hexagonal ScY₆Li [P-6m2] by r2SCAN → atomic volume 30.7 Å^3/atom
trigonal Ga₃Al₃N₅P [P3m1], -0.5% [1-100] uniaxial strain by PBE → average DOS within approximately ±0.4 eV of the Fermi level 0.058 states/eV per atom, elastic strain energy 0.252 meV per atom, uniaxial stress (+ tensile, − compressive) -1.226 GPa
orthorhombic Ba₂ZrTiO₆ [Amm2] by rigid-ion Morse (force field) → atomic volume 13.8 Å^3/atom
monoclinic Pd₂CuAg [C2/m] by PW91 → N(EF) 0.515 states/eV per atom, mean Fermi velocity ⟨vF⟩ 5.715 10⁵ m/s
HfSSe, isolated sheet, +1.6% uniaxial strain along the shortest lattice vector by PBE → electron affinity 4.99 eV
orthorhombic SnSiO₄ [Cmmm], -0.5% [001] uniaxial strain by HSE06@PBE → calculated Eg^dir 3.688 eV
cubic GeTe [F-43m] by rev-vdW-DF2 → atomic volume 37.6 Å^3/atom [experiment: GeTe (Fm-3m): volume 27.27 Å³/atom (diffraction)]
LiCaAlF₆ (LiCAF) by PBE → atomic volume 12.1 Å^3/atom [experiment: volume 11.57 Å³/atom (diffraction)]